{"compound": "YLuBiSbO8", "space_group": "No. 5", "method": "r²SCAN", "volume [A^3/atom]": 12.6}
{"compound": "LaCuNiGe2", "space_group": "Cmme", "method": "r²SCAN", "lattice parameter a [Å]": 5.964, "b-axis lattice constant [Å]": 5.977, "cell length c [Å]": 9.831}
{"compound": "La2GaTe", "space_group": "R-3m", "method": "GGA-PBEsol", "C13 [GPa]": 47.89, "C33 [GPa]": 82.47, "C44 [GPa]": 45.91, "Poisson's ratio ν_H in the Hill approximation": 0.326, "isotropic aggregate V_P [km/s]": 3.650, "S-wave velocity of the polycrystalline material [km/s]": 1.856}
{"compound": "TaPtZn2", "space_group": "No. 99", "method": "r²SCAN", "mean density of states in a window of roughly ±0.4 eV centred on E_F [states/eV per atom]": 0.331}
{"compound": "MoPd4", "space_group": "No. 166", "method": "r²SCAN", "mean density of states in a window of roughly ±0.2 eV centred on E_F [states/eV per atom]": 1.142}
{"compound": "In2PAs", "space_group": "No. 156", "system": "neutral indium on the arsenic site (In_As), 36 atoms per supercell", "method": "HSE", "mean density of states in a window of roughly ±0.4 eV centred on E_F [states/eV per atom]": 0.231}
{"compound": "Ca2IrRh3", "space_group": "No. 166", "system": "neutral rhodium vacancy (V_Rh), 24 atoms per supercell", "method": "DFT-LDA", "remark": "doubtful: the average over energy may be far from the value at the Fermi level itself, and can even change the other way", "mean density of states in a window of roughly ±0.4 eV centred on E_F [states/eV per atom]": 1.032}
{"compound": "(001) CrAu8Ag2 surface", "space_group": "No. 2", "system": "7.6 Å slab", "method": "PBEsol+DMFT", "remark": "not the ground state", "largest paramagnetic-state d-shell local moment at long times [μB]": 4.469, "highest instantaneous on-site magnetic moment of the d electrons [μB]": 4.532}
{"compound": "AgCu7", "space_group": "No. 65", "system": "lithium on the silver site (Li_Ag), 1 of 4 replaced", "method": "GGA-PBEsol", "mean density of states in a window of roughly ±0.4 eV centred on E_F [states/eV per atom]": 0.295}
{"compound": "(110) Nb2CN surface", "space_group": "No. 36", "system": "8.2 Å slab", "method": "HSE", "workfunction [eV]": 2.84}
{"compound": "(001) CaBi2O4 surface", "space_group": "No. 12", "system": "12.2 Å slab", "method": "HSE", "computed E_g^dir [eV]": 3.395}
{"compound": "V2SiN2S2", "space_group": "P-6m2", "system": "neutral Si interstitial, 28-atom cell, from the pure elements", "method": "WC", "remark": "doubtful: it includes the strain energy of another functional's geometry", "formation enthalpy [eV]": 6.86}
{"compound": "Pt2Ag", "space_group": "P3", "system": "neutral Ag vacancy (next to 3 Ag and 9 Pt), 36-atom cell", "method": "r²SCAN+SOC", "mean density of states in a window of roughly ±0.4 eV centred on E_F [states/eV per atom]": 0.799}
{"compound": "(110) TiNbSi4 surface", "space_group": "No. 22", "system": "4.1 Å slab", "method": "r²SCAN", "remark": "doubtful: it includes the strain energy of another functional's geometry", "E_surf [J m⁻²]": 2.00}
{"compound": "(11-20) Cd5S3Te2 surface", "space_group": "No. 160", "system": "6.4 Å slab", "method": "HISS", "remark": "doubtful: it includes the strain energy of another functional's geometry", "E_surf [J m⁻²]": 0.32}
{"compound": "Ru2GeSi", "space_group": "Fm-3m", "method": "HSEsol", "computed band-gap energy [eV]": 0.00, "measured": "RuSi0.5Ge0.5 (alloy, P213): band gap = 0.2 eV (electrical transport)"}
{"compound": "Ti3Mo5", "space_group": "No. 12", "method": "HSE", "remark": "doubtful: it includes the strain energy of another functional's geometry", "enthalpy of formation [eV per atom]": -0.07}
{"compound": "D022 niobium trialuminide", "system": "palladium on the niobium site (Pd_Nb), 1 of 9 replaced", "method": "GGA-PBEsol", "mean density of states in a window of roughly ±0.4 eV centred on E_F [states/eV per atom]": 0.202}
{"compound": "Nb5VIrAu", "space_group": "No. 25", "method": "r²SCAN", "enthalpy of formation [eV per atom]": -0.28}
{"compound": "dichromium boride", "space_group": "No. 140", "method": "GGA-PBEsol", "volume [A^3/atom]": 9.1, "measured": "volume = 9.67 Å³/atom (diffraction)"}
{"compound": "LiSeAsS", "space_group": "Pm", "system": "neutral Se-on-S antisite, 48-atom cell", "method": "mBEEF", "computed largest gap near E_F [eV]": 0.432, "computed occupied-unoccupied gap [eV]": 0.432}
{"compound": "(100) Mg2Y2Cu surface", "space_group": "No. 72", "system": "12.7 Å slab", "method": "HSE", "mean density of states in a window of roughly ±0.2 eV centred on E_F [states/eV per atom]": 0.721}
{"compound": "Pt5Ni4", "space_group": "No. 12", "method": "MACE-MPA-0 (machine-learned potential)", "volume [A^3/atom]": 13.8}
{"compound": "Ca2Au3Bi", "space_group": "No. 191", "method": "DFT-LDA", "remark": "doubtful", "mean density of states in a window of roughly ±0.4 eV centred on E_F [states/eV per atom]": 0.372}
{"compound": "W3Mo3Ni2", "space_group": "P4mm", "system": "neutral W vacancy (next to 4 Mo, 4 Ni and 4 W), 32-atom cell, from the pure elements", "method": "r²SCAN+rVV10", "formation enthalpy [eV]": 2.46}
{"compound": "Th3P4-type U3Sb4", "method": "r²SCAN", "largest single-site spin moment (m_max) [μB]": 2.399, "measured": "ordered moment = 1.72 μB (Th3P4 type, for U, U1-4 sites, net moment along [001])"}
{"compound": "ditantalum pentoxide", "space_group": "No. 65", "system": "neutral interstitial phosphorus atom (P_i), 28-site supercell, all Δμ = 0 relative to the elemental phases", "method": "HSE", "remark": "doubtful: it includes the strain energy of another functional's geometry", "formation enthalpy [eV]": 3.51}
{"compound": "Rb2NaAs", "space_group": "P63/mmc", "system": "Ge substituting for As, 1 in 8", "method": "PET-OMat-S (machine-learned potential)", "energy of substitution [eV]": 1.78}
{"compound": "AgAuS2", "space_group": "C2/m", "system": "(010) surface, 3.6 Å film", "method": "HISS", "workfunction [eV]": 6.26}
{"compound": "V2TaMoS8", "space_group": "No. 25", "method": "r²SCAN+D3(BJ)", "lattice parameter a [Å]": 3.217, "b-axis lattice constant [Å]": 12.09, "cell length c [Å]": 5.575}
{"compound": "(110) Ir2ZnAl surface", "space_group": "No. 225", "system": "10.6 Å slab", "method": "r²SCAN-L", "remark": "doubtful: it includes the strain energy of another functional's geometry", "E_surf [J m⁻²]": 2.04}
{"compound": "Sr3TiFe2O9", "space_group": "No. 164", "system": "nickel on the iron site (Ni_Fe), 1 of 6 replaced", "method": "r²SCAN", "remark": "doubtful", "spin polarisation of the electronic states near the Fermi level [%]": 62.32}